Calculations on a two-dimensional structure of indium monosulfide (C2/m) (2 monolayers) with PBE+D3(BJ) yield an electron affinity χ of 3.88 eV.
With HSE06, we obtain for a two-dimensional structure of InSbSe₃ an IP of 5.66 eV.
With PBEsol, we obtain for niobium diboride (Cmmm) an atomic volume of 9.1 Å³ per atom.
With r²SCAN, we obtain for V_{Se}× in a sheet of WSeTe (36 atoms/cell) a vertical height h between the lowest and highest atoms of 3.681 Å, an average displacement of first-nearest-neighbor atoms away from the defect site of -0.085 Å and a largest host-atom relaxation distance of 0.193 Å.
Calculations on a two-dimensional structure of Sc₂Ge₂S₅ (P3̄m1) (1 ML) with rev-vdW-DF2 yield an IP of 6.25 eV.
Calculations on V_{O}× in low cristobalite (silica) (24 atoms/cell) with PBEsol yield an average displacement of first-nearest-neighbor atoms away from the defect site of -0.298 Å and a largest host-atom relaxation distance of 0.833 Å.
Calculations on the (0001) Cu₃Sn surface (P6₃/mmc) (6.4 Å thick film) with LDA (VWN) (remark: doubtful: it includes the strain energy of another functional's geometry) yield a surface energy σ of 1.34 J/m².
With PBE, we obtain for CaNi₂As₂ (I4/mmm) a lattice parameter along the a axis of 4.101 Å and a cell parameter along the c axis of 10.00 Å. Experimentally, it has a = 4.055, c = 9.921 Å (collapsed-tetragonal ThCr2Si2-type, single crystal, 300 K, single-crystal XRD).